Simulation summary

formula & space group & system & measured & theory & remark & result \\
\hline
magnetoplumbite-type calcium hexaaluminate & - & (10-10) surface & - & r2SCAN & - & surface formation energy 2.11 J m⁻² \\
GeS$_{2}$Sc$_{4}$ & #63 & (023) surface & - & r²SCAN+rVV10 & - & work function Φ 3.21 eV \\
Bi$_{4}$CuMg$_{2}$NiY$_{2}$ & #160 & - & - & HSE06+D3 & - & magnetization M 0.00 μ_B/atom \\
B2 PtSc & - & - & formation enthalpy = -209.6 kJ/mol & revTPSS & - & heat of formation -1.16 eV per atom \\
CSn$_{3}$Zr$_{5}$ & #193 & - & - & r2SCAN & - & magnetization M 0.00 μ_B/atom \\
AlCsO$_{4}$Te & #36 & (010) surface & - & r2SCAN & - & ionisation energy 4.61 eV \\
P$_{3}$RbTh$_{2}$ & #164 & - & - & r²SCAN+rVV10 & - & magnetization M 0.00 μ_B/atom \\
TlAuS2 & Imma & - & - & HSE06 & - & calculated E$_{g}$^dir 0.64 eV; calculated band gap including spin-orbit coupling 0.66 eV; volumetric mass density 8.25 g cm⁻³; ΔE vs. competing phases 111 meV/atom \\
Ag2CuNbTe4 & P-42m & - & - & r²SCAN+rVV10 & - & magnetization M 0.00 μ_B/atom \\
barium iodide (BaI$_{2}$) & #225 & - & - & HSE06 & - & calculated band gap 4.50 eV \\
O$_{11}$SnTa$_{4}$ & #13 & - & - & r2SCAN & - & rigidity modulus 75 GPa; elastic modulus (E) 188 GPa \\
Bi$_{2}$GaO$_{9}$TiV & #8 & - & - & r²SCAN+rVV10 & - & volumetric mass density 7.08 g cm⁻³; ΔE vs. competing phases 116 meV/atom; cohesive energy 5.30 eV per atom \\
Ge$_{2}$Ni$_{5}$Zn$_{4}$ & #71 & - & - & r2SCAN & - & volumetric mass density 8.46 g cm⁻³; ΔE vs. competing phases 31 meV/atom; cohesive energy 3.57 eV per atom; density of states at the Fermi energy 0.45 per eV per atom \\
Ba$_{2}$KLi$_{3}$O$_{9}$Y$_{2}$Zr & #20 & - & - & r2SCAN & - & heat of formation -2.99 eV per atom \\
In$_{2}$Mn$_{6}$O$_{9}$ & #162 & - & - & r²SCAN+U & - & heat of formation -1.91 eV per atom \\
Ba$_{40}$Bi$_{16}$O$_{15}$Ru & #107 & (211) surface & - & r²SCAN+rVV10 & perhaps lowered by a distortion & surface formation energy 0.59 J m⁻² \\
In$_{3}$S$_{6}$Sb & #11 & (101) surface & - & r2SCAN & perhaps lowered by a distortion & surface formation energy 0.19 J m⁻² \\
Al$_{4}$Au$_{3}$Pd$_{3}$Zn$_{2}$ & #164 & (11-20) surface, slab: large & - & BEEF-vdW, on RPBE's structures & - & E$_{ads}$(H) from BEEF-vdW 0.28 eV; adsorption energy ΔE$_{ads}$ of CO calculated with the BEEF-vdW functional -0.49 eV; BEEF-vdW adsorption energy difference E$_{ads}$(H) − E$_{ads}$(CO) 0.77 eV \\
BaSc$_{2}$Se$_{4}$ & #63 & - & - & PBEsol & - & volume per atom 24.9 Å^3/atom \\
LaNaO$_{4}$V & #129 & - & - & HSE06 & - & calculated band gap 2.92 eV \\
Hf2ZrO6 & P21/c & (31-1) surface, against: InP & - & HSE06, as a correction to r²SCAN & - & ionization potential from the HSE06 hybrid functional 7.89 eV; HSE06 electron affinity 2.49 eV \\
AsCuGeTe & #160 & - & - & r²SCAN+rVV10 & - & volume per atom 24.2 Å^3/atom \\
Mg$_{2}$Sb$_{2}$Te$_{5}$Yb$_{6}$ & #166 & - & - & r²SCAN+rVV10 & - & heat of formation -1.50 eV per atom \\
MgHfTa2O8 & C2/c & - & - & HSE06 & - & volume per atom 11.5 Å^3/atom \\